How well do first-principles methods describe TbFe4Al9Si6 (P42/nmc)?

### Volume
| source | value | notes |
|---|---|---|
| r2SCAN | 13.94 Å³/atom | calculated |
| lab | 14.41 Å³/atom | 298 K, diffraction |